First-principles data

Si₂GeSn (space group R3̄m, rhombohedral), In_Si (next to 1 Si and 3 Sn), 1 out of 16
functional: HSEsol
density of states within about 0.4 eV of the Fermi energy: 0.071 states/eV per atom

LuAgSn (space group P6̄2m, hexagonal)
functional: optB86b-vdW
density of states within about 0.4 eV of the Fermi energy: 0.201 states/eV per atom

CaMg4Au2 (space group P42/mnm)
functional: r²SCAN
density of states within about 0.4 eV of the Fermi energy: 0.393 states/eV per atom

ZrNi2Si2 (space group I4/mmm)
functional: GGA-PBEsol
density of states within about 0.4 eV of the Fermi energy: 0.613 states/eV per atom

Hf₃Zn₃N (space group Fd3̄m, cubic), Al_Zn (12-fold site), 1 out of 12
functional: HSE
density of states within about 0.4 eV of the Fermi energy: 0.470 states/eV per atom

Sn₄S₅ (space group I4/m, tetragonal), neutral Va_Sn, 36-atom supercell
functional: WC
density of states within about 0.4 eV of the Fermi energy: 0.359 states/eV per atom

Nb₃Se₄ (space group P6₃/m, hexagonal), Si_Nb, 1 out of 12
functional: optB88-vdW
density of states within about 0.4 eV of the Fermi energy: 0.446 states/eV per atom

MgWPt₂ (space group P4/mmm, tetragonal), Cd_Mg, 1 out of 8
functional: HSE
density of states within about 0.4 eV of the Fermi energy: 0.396 states/eV per atom

Pt₈ZrSn₇ (space group P6̄m2, hexagonal), dopants far apart
functional: HSE
density of states within about 0.4 eV of the Fermi energy: 0.351 states/eV per atom

PdCu₆ (space group R3̄m, rhombohedral)
functional: r2SCAN+rVV10
density of states within about 0.4 eV of the Fermi energy: 0.288 states/eV per atom

L12 Fe₃Ge
functional: HSEsol
density of states within about 0.4 eV of the Fermi energy: 0.314 states/eV per atom
electron spin polarization in an energy window around EF: -17.07 %
largest single-site spin moment (m_max): 2.931 μB
experimental value: ordered moment 2.2 μB (for Fe, magnetization and Mossbauer spectroscopy)

Pt₂CuAl₂ (space group P4/mbm, tetragonal)
functional: HSE
density of states within about 0.4 eV of the Fermi energy: 0.183 states/eV per atom

Sc4SbTeSeS (space group P2/m)
functional: BLYP
density of states within about 0.4 eV of the Fermi energy: 0.546 states/eV per atom

Nb2WMo (space group P4/mmm), neutral C interstitial, 32-atom cell
functional: HSE
density of states within about 0.4 eV of the Fermi energy: 0.522 states/eV per atom

Sc5Sb4Se (space group Immm)
functional: r²SCAN
density of states within about 0.4 eV of the Fermi energy: 0.289 states/eV per atom

UV₂O₆ (space group P3̄1m, trigonal), neutral Va_V, 27-atom supercell
functional: GGA-PBEsol
remark: doubtful
density of states within about 0.4 eV of the Fermi energy: 0.801 states/eV per atom
electron spin polarization in an energy window around EF: 73.98 %